First-principles data

At the PBEsol level, LaAgCdAs2 (space group P3m1) (remark: without LO-TO splitting) shows a top optical phonon of 182 cm-1.

At the PBEsol level, Cl4Fr2Sn (space group I4/mmm, no. 139) (remark: without LO-TO splitting) shows a top optical phonon of 188 cm-1.

At the LDA level, BrHIY (space group P6_3mc, no. 186) (+2% [0001] uniaxial strain) (remark: without LO-TO splitting) shows a top optical phonon of 1081 cm-1.

According to PBEsol, Sr3PbSe4 (space group P4/mmm) (remark: without LO-TO splitting) has a top optical phonon of 156 cm-1.

At the MACE-MPA-0 (machine-learned potential) level, MgSSc2SeTe2 (space group P1, no. 1) (remark: without LO-TO splitting) shows a top optical phonon of 313 cm-1.

According to PBEsol, Al4BGa3N8 (space group P3m1, no. 156) (remark: without LO-TO splitting) has a top optical phonon of 1127 cm-1.

According to PBEsol, Cr3Si (space group Pm-3n, no. 223) ((110) biaxial strain, ε = -3.6%) (remark: without LO-TO splitting) has a top optical phonon of 487 cm-1.

At the HSE06 level, Mo3V6W2Zn (space group Immm, no. 71) (remark: without LO-TO splitting) shows a top optical phonon of 322 cm-1.

According to r²SCAN, CdMgTe4Zn2 (space group P-42m, no. 111) (remark: without LO-TO splitting) has a top optical phonon of 265 cm-1.

At the PBEsol level, PdRb2Se2 (space group Immm, no. 71) (constrained to the Cs2PdSe2 lattice) (remark: without LO-TO splitting) shows a top optical phonon of 226 cm-1.

According to PET-OMAD-S (machine-learned potential), NNiSiY (space group P4/nmm, no. 129) (remark: without LO-TO splitting) has a top optical phonon of 801 cm-1.

At the PET-OMat-S (machine-learned potential) level, AlGa3InSb5 (space group R3m, no. 160) (remark: without LO-TO splitting) shows a top optical phonon of 309 cm-1.

At the SevenNet-0 (machine-learned potential) level, Sc3Se2S (space group Immm) (-1% uniaxial strain along [001]) (remark: without LO-TO splitting) shows a top optical phonon of 264 cm-1.

According to PBEsol, LuZr3Al8 (space group P3m1) (remark: without LO-TO splitting) has a top optical phonon of 475 cm-1.

At the r²SCAN level, Ca2WSe5 (space group C2) (remark: without LO-TO splitting) shows a top optical phonon of 310 cm-1.

At the SevenNet-l3i5 (machine-learned potential) level, Nb2Rh3V (space group P4/mmm, no. 123) (remark: without LO-TO splitting) shows a top optical phonon of 211 cm-1.

At the r²SCAN level, HfPtS8Sn2 (space group C2/m, no. 12) (remark: without LO-TO splitting) shows a top optical phonon of 341 cm-1.

Measurements on C4CdHgN4S4 (I-4) find a highest zone-centre phonon of 2120 cm⁻¹ (FTIR absorption). According to r²SCAN, C4CdHgN4S4 (space group I-4, no. 82) (remark: without LO-TO splitting) has a top optical phonon of 2202 cm-1.

At the r²SCAN level, RbAcSeTe (space group R3m) (on the lattice of KAcSeTe) (remark: without LO-TO splitting) shows a top optical phonon of 135 cm-1.

According to r²SCAN, Ir2MoTi3 (space group Cmmm, no. 65) ((001) biaxial strain, ε = +0.5%) (remark: without LO-TO splitting) has a top optical phonon of 293 cm-1.

According to MACE-MPA-0 (machine-learned potential), HfInZn (space group P6_3/mmc, no. 194) (remark: without LO-TO splitting) has a top optical phonon of 205 cm-1.

According to bond-order (force field), CdTe2Zn (space group Pmm2, no. 25) ((001) biaxial strain, ε = +1%) (remark: without LO-TO splitting) has a top optical phonon of 234 cm-1.

According to PBEsol, Mg4SeTe3 (space group R3m, no. 160) (remark: without LO-TO splitting) has a top optical phonon of 302 cm-1.

At the HSE06 level, Br3Cl3K2Te (space group Cm, no. 8) (remark: without LO-TO splitting) shows a top optical phonon of 265 cm-1.

At the PET-OMat-S (machine-learned potential) level, Cs2SiTe4Zn (space group I-42m, no. 121) (remark: without LO-TO splitting) shows a top optical phonon of 346 cm-1.

At the r²SCAN level, Cd3Hg2S4Te (space group Imm2, no. 44) (remark: without LO-TO splitting) shows a top optical phonon of 268 cm-1.

When Si0.75Ge0.25 (diamond-type random alloy, Fd-3m) is measured, the highest zone-centre phonon is 502 cm⁻¹ (film, 300 K, Raman scattering). According to MACE-MPA-0 (machine-learned potential), GeSi3 (space group I-42d) (remark: without LO-TO splitting) has a top optical phonon of 400 cm-1.

At the PBEsol level, AlNb4 (space group C2/m, no. 12) (remark: without LO-TO splitting) shows a top optical phonon of 280 cm-1.

According to PBEsol, VW2 (space group I4/mmm, no. 139) (sheared by +4.5% between the [001] and [110] axes) (remark: without LO-TO splitting) has a top optical phonon of 312 cm-1.

According to PET-OMAD-S (machine-learned potential), AsCa4NTe (space group Cmcm, no. 63) (remark: without LO-TO splitting) has a top optical phonon of 487 cm-1.

According to MACE-MPA-0 (machine-learned potential), Ca2Cu2AsSb (space group P-6m2) (+1.2% biaxial strain in the (10-10) plane) (remark: without LO-TO splitting) has a top optical phonon of 214 cm-1.

At the vdW-DF-cx level, CHfInSc2 (space group P4/mmm, no. 123) (remark: without LO-TO splitting) shows a top optical phonon of 553 cm-1.